Within r2SCAN, Mo2PtCu (No. 25) is found to have a volume per atom of 14 A^3/atom.
Within MACE-MPA-0 (machine-learned potential), CdZn3O4 (No. 115) is found to have a volume per atom of 13 A^3/atom.
YAlN2 (No. 122) was studied in PBEsol, where its volume per atom equals 13 A^3/atom.
ScAuGe (No. 186) ([11-20] axis strained uniaxially by +1%) was studied in rev-vdW-DF2, where its volume per atom equals 19 A^3/atom. Experiment gives unstrained ScAuGe (P63mc) a volume of 18.34 Å³/atom (diffraction).
Within PET-OMAD-S (machine-learned potential), In2SnS (No. 122) is found to have a volume per atom of 31 A^3/atom.
Within PET-OMat-S (machine-learned potential), TaMoVCrC2 (P4mm) (-2% uniaxial strain along [110]) is found to have a volume per atom of 11 A^3/atom.
VRh (Cmmm) was studied in PET-MAD-S 1.6 (machine-learned potential), where its volume per atom equals 13 A^3/atom. In experiments on VRh (P4/mmm), the volume is 13.58 Å³/atom (diffraction).
AgCuO2 (No. 12) was studied in MACE-MPA-0 (machine-learned potential) (remark: doubtful: it relaxed to a cell whose proportions differ from the given one's by over 8%), where its volume per atom equals 13 A^3/atom. As measured, AgCuO2 (R-3m) has a volume of 12.39 Å³/atom (diffraction).
Li2CdI4 (No. 111) (-1.2% biaxial strain parallel to (001)) was studied in PBEsol, where its volume per atom equals 35 A^3/atom.
Within r2SCAN, CsTlCu2Br3Cl (No. 1) is found to have a volume per atom of 34 A^3/atom.
Within PET-OMat-S (machine-learned potential), In2Ga2PSbAsN (No. 6) is found to have a volume per atom of 24 A^3/atom.
Within MACE-MPA-0 (machine-learned potential), CaAcGaO4 (No. 107) is found to have a volume per atom of 14 A^3/atom.
Within PET-OMAD-S (machine-learned potential), half-Heusler ScNiSb is found to have a volume per atom of 18 A^3/atom.
ZrZnNi4 (No. 216) (pressure: 2.5 GPa) was studied in PBEsol, where its volume per atom equals 12 A^3/atom.
Within LDA, NaBeP (No. 187) is found to have a volume per atom of 17 A^3/atom.
Within HISS+SOC, Sc3Co6AlIn2 (No. 12) is found to have a volume per atom of 14 A^3/atom.